Simulation summary

| Crystal | Symmetry | System | Method | Remark | Result | experiment |
|---|---|---|---|---|---|---|
| CoCuAuNi2 | P4mm | +1.6% biaxial strain in the (001) plane, other dimensions held | r2SCAN | - | net moment 0.6 μB/atom | - |
| tetragonal SbGaO<sub>3</sub> | P4mm, #99 | - | rev-vdW-DF2 | - | hole mass (harmonic mean over directions) 0.595 m_e | - |
| trigonal CsMnFeO<sub>6</sub> | P-31m, #162 | on the lattice of CsMnOsO6 | r2SCAN | - | density of states within about 0.4 eV of the Fermi level 0.437 states/eV per atom; spin polarisation near the Fermi level 82.07 %; largest spin moment on one atom 2.718 μB | - |
| triclinic ordered Al<sub>0.5</sub>Ga<sub>0.5</sub>PTe<sub>2</sub>Se<sub>2</sub> | P1, #1 | - | HISS | - | mean electron mass 0.57 m_e | - |
| rhombohedral ordered RhSbSe<sub>0.25</sub>S<sub>0.75</sub> | R3, #146 | -1.5% biaxial strain in the (0001) plane | PBEsol | - | computed smallest direct gap 1.018 eV | - |
| NbAgCu4 | F-43m | - | LDA | without LO-TO splitting | top optical phonon 400 cm-1 | - |
| monoclinic C<sub>7</sub>H<sub>10</sub>O<sub>5</sub> | P2<sub>1</sub>, #4 | at 1 GPa | rVV10 | - | lowest optical phonon at the zone centre (negative if imaginary) 57.21 cm⁻¹ | - |
| cubic PtCuGaZn | F-43m, #216 | - | PBEsol | - | volume 14 Å³/atom | - |
| orthorhombic Pb<sub>2</sub>P<sub>2</sub>O<sub>5</sub> | Immm, #71 | - | r2SCAN | - | computed band gap 0.0 eV | - |
| monoclinic C<sub>2</sub>N<sub>4</sub>O<sub>4</sub>Te<sub>3</sub> | C2/c, #15 | - | r2SCAN | - | computed band gap 0.9 eV | - |
| hexagonal close-packed ruthenium | - | -1.6% biaxial strain in the (0001) plane | r2SCAN | - | lattice constant a 2.664 Å; lattice constant c 4.310 Å; density 12.68 g/cm³; mean distance to the nearest neighbour 2.647 Å; shortest distance from Ru to its first shell of neighbours 2.647 Å; longest distance from Ru to its first shell of neighbours 2.664 Å | unstrained Ru (hcp, P63/mmc): a = 2.71 Å, density = 12.2 g/cm³ (293 K) |
| monoclinic PdIn | C2/m, #12 | - | PBEsol | - | energy of formation -0.5 eV/atom | PdIn (Pm-3m): formation enthalpy = -122.8 kJ/mol (powder, 320 K, liquid-tin solution calorimetry) |
| tetragonal SbVO<sub>4</sub> | I4<sub>1</sub>/a, #88 | - | r2SCAN | - | hole mass (harmonic mean over directions) 0.831 m_e; median energy of the optical transitions 4.251 eV | - |
| Ta | Im-3m | - | r2SCAN | - | volume 18 Å³/atom | volume = 18.06 Å³/atom (diffraction) |
| cubic CsRbCdNiF<sub>6</sub> | F-43m, #216 | spins ferromagnetic | LDA | - | net moment 0.2 μB/atom | - |
| Cd3Pb4S3Se4 | R3m | on the lattice of Mg3Pb4S3Se4 | HSE06 | - | computed band gap 0.9 eV | - |